Calculated properties

We ran HSE06 on tetragonal Al6MnReRh4 in I4/mmm and found that its net magnetic moment μ is 0.3 μ_B/atom.

We ran HSE06 on α-Ti in P63/mmc (-1.6% uniaxial strain along [1-100]) and found that its DOS near E_F (about ±0.2 eV) is 0.555 states/eV per atom and its mean Fermi speed is 4.230 10⁵ m/s.

When Ru3ZnAl4 in Pmmm is calculated with PET-MAD-S 1.6 (machine-learned potential), the lowest optical-branch frequency at the BZ center (negative for an imaginary mode) is 111.5 1/cm.

When tetragonal Hf2NTaTi in P4/mmm is calculated with PBEsol, the K_0 is 182 GPa.

We ran HSE06 on tetragonal MgO6SiY2 in I4/m (remark: doubtful: it includes the strain energy of another functional's geometry) and found that its formation energy from the elements is -3.3 eV per atom.

We ran r2SCAN on zinc-blende beryllium sulfide in F-43m ((110) plane strained biaxially by -1%) and found that its V/N is 14 Å³ per atom.

We ran r2SCAN on tetragonal La2O5S2Zr2 in I4/mmm (external pressure of 6 GPa) (remark: without LO-TO splitting) and found that its highest-frequency Γ mode without LO–TO splitting is 881 1/cm.

We ran rVV10 on monoclinic AlInS6Si2 in Cm (-1.2% uniaxial strain parallel to [100]) and found that its V/N is 22 Å³ per atom.

When zinc-blende aluminum phosphide ((111) plane strained biaxially by -2.4%) is calculated with PBEsol, the V/N is 20 Å³ per atom.

We ran r2SCAN on monoclinic K2O5S2 in P21/m ((001) plane strained biaxially by -0.75%) and found that its V/N is 17 Å³ per atom. Experimentally, unstrained K2O5S2 (P21/m) has a volume of 17.50 Å³/atom (diffraction).

When AgBi3O6 in P2/m is calculated with HSE06, the computed minimum direct energy gap is 1.689 eV.

We ran HSE06 on tetragonal Ir3SiV2 in P4/mmm and found that its DOS near E_F (about ±0.2 eV) is 0.442 states/eV per atom.

When rhombohedral S2SnSr in R-3m is calculated with LDA, the computed electronic band gap is 1.2 eV.

We ran HSE06 on trigonal BaCaLi2Zn2 in P-3m1 and found that its formation energy from the elements is -0.1 eV per atom.

We ran MS-B86bl on AgF in P63/mmc and found that its V/N is 15 Å³ per atom. In experiments on AgF (Fm-3m), the volume is 14.89 Å³/atom (diffraction).

When CdSn2Se2Te in P3m1 (-3% biaxial strain in the (0001) plane) is calculated with PET-MAD-S 1.6 (machine-learned potential), the lowest optical-branch frequency at the BZ center (negative for an imaginary mode) is 44.64 1/cm.

We ran r²SCAN+rVV10 on orthorhombic Al2Au2GaNiTi3 in Amm2 (keeping the Ti3Rh2NiGaAl2 lattice) and found that its DOS near E_F (about ±0.2 eV) is 0.645 states/eV per atom.

We ran r²SCAN+rVV10 on trigonal Be4Cd2S3Se3 in P3m1 (remark: doubtful: it includes the strain energy of another functional's geometry) and found that its formation energy from the elements is -0.9 eV per atom.

When orthorhombic S3Se3Y4 in Pmc21 is calculated with PET-OMat-S (machine-learned potential) (remark: without LO-TO splitting), the highest-frequency Γ mode without LO–TO splitting is 299 1/cm.

We ran DD-RSH-CAM on rhombohedral AuBrCa2O2 in R-3m (-4.5% biaxial strain parallel to (0001), zero out-of-plane strain) and found that its computed electronic band gap is 4.7 eV.

We ran HSE06+D3(BJ) on rhombohedral AuTe2Y in R3m (keeping the AgYTe2 lattice) (remark: without LO-TO splitting) and found that its highest-frequency Γ mode without LO–TO splitting is 225 1/cm.

We ran r²SCAN+D4 on rhombohedral BiCl6CsCu2 in R-3 and found that its V/N is 33 Å³ per atom.

We ran PBEsol on orthorhombic Cu2GeHgSe2Te2 in Fmm2 ((010) plane strained biaxially by -0.8%) and found that its computed electronic band gap is 0.0 eV.

We ran PBEsol on rhombohedral CuPd2Sn4 in R-3m (external pressure of 1 GPa) and found that its DOS near E_F (about ±0.2 eV) is 0.361 states/eV per atom.

When rhombohedral Mg6O7Zn in R-3m is calculated with rigid-ion Morse (force field), the lowest optical-branch frequency at the BZ center (negative for an imaginary mode) is 87.14 1/cm.

We ran optB88-vdW on Ca2Pd2Ag in Immm (remark: doubtful: it includes the strain energy of another functional's geometry) and found that its formation energy from the elements is -0.7 eV per atom.

We ran BLYP on hexagonal Ga3LaPd2 in P6/mmm (keeping the LaCu2Ga3 lattice) and found that its DOS near E_F (about ±0.2 eV) is 0.495 states/eV per atom.

We ran r2SCAN on monoclinic CsInO4RbSc in P2/m (keeping the CsRbTlInO4 lattice) and found that its nearest-neighbor distance averaged over all atoms is 2.418 Å and its average of the 6 shortest interatomic distances from the Sc site is 2.233 Å.

We ran r2SCAN on tetragonal Au3Ca2Sr in P4/mmm (keeping the SrCa2Zn3 lattice) and found that its room-temperature resistivity is 17 μΩ-cm.

We ran r2SCAN on rhombohedral BaBr3Cs in R-3c and found that its formation energy from the elements is -2.4 eV per atom.

When monoclinic Au2Ga2SSe3 in Cm is calculated with r2SCAN, the average ε_∞ is 6.814 and the n_∞ (orientational average) is 2.610.

When NbS2 in R-3m (-1.5% biaxial strain in the (0001) plane) is calculated with r²SCAN+D3(BJ), the V/N is 19 Å³ per atom.